First-principles data

monoclinic Al4N2PSb [Pm, No. 6], uniaxial strain ∥ [001]: +0.5% / r²SCAN (remark: doubtful) / electron-phonon resistivity at 300 K 109.7 micro-ohm cm
Ti5Mo [P4/mmm] / HSE06 / theoretical band gap Eg 0.00 eV
tetragonal ordered W0.75Mo0.25 [P4/mmm, No. 123] / PBEsol / incompressibility 314 GPa
monoclinic MgHg3S2SeTe [Cm, No. 8] / PBEsol / transverse elastic wave velocity in the polycrystal 1.417 km/s / elastic Debye temperature θD 157.1 K
Mg2SiO4 [I-42d], at 1.5 GPa / r²SCAN / V/N 10.8 Å3/atom [expt.: Mg2SiO4 (Pnma) at ambient pressure: volume 10.37 Å³/atom (295 K, diffraction)]
triclinic Li2CaMgBr4Cl2 [P1, No. 1], uniaxial strain ∥ [010]: -1% / HSE06 / theoretical minimum vertical band gap 5.889 eV
tetragonal TaW4 [I4/m, No. 87] / HSE06 (remark: without LO-TO splitting) / top zone-centre optical mode 223 1/cm
monoclinic KSnH [P21/m, No. 11] / HLE17 / orientationally averaged effective hole mass (harmonic average) 0.676 mₑ
orthorhombic Sc4As3Te [Cmmm, No. 65] / r²SCAN (remark: without LO-TO splitting) / top zone-centre optical mode 280 1/cm
orthorhombic ordered Zr0.5Ti0.5Si [Pmc21, No. 26] / PBEsol / electron-phonon resistivity at 300 K 21.8 micro-ohm cm
cubic WRhNi4 [F-43m, No. 216] / PBEsol (remark: without LO-TO splitting) / top zone-centre optical mode 464 1/cm
NaLiZnO2 [P3m1] / SCAN+rVV10 / theoretical band gap Eg 2.28 eV